Computed values

SevenNet-0 (machine-learned potential) gives Ni2In [Fd-3m] (remark: without LO-TO splitting) a top zone-centre optical mode of 281 cm⁻¹.
PBEsol gives Zr3RhAl3Ge2 [P-62m] (remark: without LO-TO splitting) a top zone-centre optical mode of 381 cm⁻¹.
r2SCAN+D4 gives Ga2 Mg1 O4 [Cmcm] (remark: without LO-TO splitting) a top zone-centre optical mode of 728 cm⁻¹. Experimentally, Ga2 Mg1 O4 (alloy, Fd-3m) has a highest zone-centre phonon of 752.2 cm⁻¹ (Raman).
CHGNet 0.3.0 (machine-learned potential) gives O2 Pb1 V1 [R-3m] ([1-100] axis strained uniaxially by +3%) (remark: without LO-TO splitting) a top zone-centre optical mode of 495 cm⁻¹.
MACE-MPA-0 (machine-learned potential) gives Fe3 Nb2 Sn2 [R3m] (remark: without LO-TO splitting) a top zone-centre optical mode of 246 cm⁻¹.
PET-OMat-S+D3(BJ) (machine-learned potential) gives Pt1 S1 Se1 [C2/m] (under biaxial strain of +1.2% in the (100) plane) (remark: without LO-TO splitting) a top zone-centre optical mode of 324 cm⁻¹.
PET-OMat-S (machine-learned potential) predicts that As1 Ga1 [I4mm] (remark: without LO-TO splitting) has a top zone-centre optical mode of 225 cm⁻¹. In the lab, As1 Ga1 (F-43m) shows a highest zone-centre phonon of 269.1 cm⁻¹ (polycrystal, 295 K, micro-Raman).
PBEsol predicts that Rh5 Ta1 [Cmmm] (remark: without LO-TO splitting) has a top zone-centre optical mode of 249 cm⁻¹.
SevenNet-l3i5 (machine-learned potential) gives Ta3Zr2CN4 [P3m1] (remark: without LO-TO splitting) a top zone-centre optical mode of 704 cm⁻¹.
r²SCAN gives Cd2 In1 N4 P1 [Pmn21] (with the lattice vectors of Mg2InPN4) (remark: without LO-TO splitting) a top zone-centre optical mode of 1039 cm⁻¹.
PBEsol predicts that Al5 As3 Ga1 N3 [P3m1] (remark: without LO-TO splitting) has a top zone-centre optical mode of 656 cm⁻¹.
r2SCAN+rVV10 gives As2 Sn2 Te5 [P-3m1] (under biaxial strain of -1% in the (0001) plane) (remark: without LO-TO splitting) a top zone-centre optical mode of 185 cm⁻¹.
PBEsol predicts that Be1 Cd3 Se4 [I-42m] (remark: without LO-TO splitting) has a top zone-centre optical mode of 459 cm⁻¹.
PET-MAD-S 1.6 (machine-learned potential) predicts that Ba2 Cs1 F5 [I4/mmm] (remark: without LO-TO splitting) has a top zone-centre optical mode of 317 cm⁻¹.
rVV10 predicts that RbGaTe2 [I4/mcm] (remark: without LO-TO splitting) has a top zone-centre optical mode of 207 cm⁻¹.
MACE-MPA-0 (machine-learned potential) gives Au2 Nb3 [I4/mmm] (remark: without LO-TO splitting) a top zone-centre optical mode of 197 cm⁻¹.
PET-OMat-S (machine-learned potential) gives Al1 Au1 Ti1 Zn1 [Pmmm] (remark: without LO-TO splitting) a top zone-centre optical mode of 319 cm⁻¹.
HSE06 gives O1 V1 [P4/nmm] (strained +0.75% in shear between [100] and [001]) (remark: doubtful: the cell may not be fully relaxed; without LO-TO splitting) a top zone-centre optical mode of 521 cm⁻¹.
r²SCAN gives Cu1 H6 Ir1 K2 [P-3m1] (under biaxial strain of -0.5% in the (0001) plane) (remark: without LO-TO splitting) a top zone-centre optical mode of 1972 cm⁻¹.
PBEsol predicts that Ba2 Ge1 Se4 [Ama2] (remark: without LO-TO splitting) has a top zone-centre optical mode of 271 cm⁻¹.
r²SCAN predicts that Ba2 Br2 Ca1 Cl1 Sb1 [P4/mmm] (with the lattice vectors of Sr2CaSbBr2Cl) (remark: without LO-TO splitting) has a top zone-centre optical mode of 187 cm⁻¹.
r²SCAN gives B2 Ca1 Ga2 O7 [R32] (2 GPa) (remark: without LO-TO splitting) a top zone-centre optical mode of 1285 cm⁻¹.
PBEsol gives Sn2HfGeN4 [Cm] (+3% uniaxial strain along [010]) (remark: without LO-TO splitting) a top zone-centre optical mode of 752 cm⁻¹.
rVV10 predicts that Ga5 N4 [R-3m] (remark: without LO-TO splitting) has a top zone-centre optical mode of 552 cm⁻¹.
LDA predicts that cubic BaSi2 ((111) plane strained biaxially by +2%, remaining dimensions unchanged) (remark: without LO-TO splitting) has a top zone-centre optical mode of 356 cm⁻¹. In experiments on BaSi2 (orthorhombic, Pnma), the highest zone-centre phonon is 486 cm⁻¹ (film, Raman microscopy).
r2SCAN+D3(BJ) predicts that Cl2 F2 La2 Se1 [R-3m] (under uniaxial strain of +2.4% in the [1-100] direction, other dimensions fixed) (remark: without LO-TO splitting) has a top zone-centre optical mode of 307 cm⁻¹.
optPBE-vdW gives Ca2 Mg1 N1 Sb1 [P4/mmm] (remark: without LO-TO splitting) a top zone-centre optical mode of 439 cm⁻¹.
r²SCAN gives Mg3 S3 Se2 Zn2 [R3m] (remark: without LO-TO splitting) a top zone-centre optical mode of 390 cm⁻¹.
PET-MAD-S 1.6 (machine-learned potential) predicts that Al3 As1 Ga3 N5 [P3m1] (remark: without LO-TO splitting) has a top zone-centre optical mode of 781 cm⁻¹.
r2SCAN+D3(BJ) predicts that TlSiS3 [P-31m] (+0.5% biaxial strain in the (0001) plane) (remark: without LO-TO splitting) has a top zone-centre optical mode of 533 cm⁻¹.
LDA gives CaAlF6 [Fm-3m] (remark: without LO-TO splitting) a top zone-centre optical mode of 635 cm⁻¹.
PBEsol predicts that B1 Mg3 N3 [P4/mmm] ((001) plane strained biaxially by +3%, remaining dimensions unchanged) (remark: without LO-TO splitting) has a top zone-centre optical mode of 1711 cm⁻¹.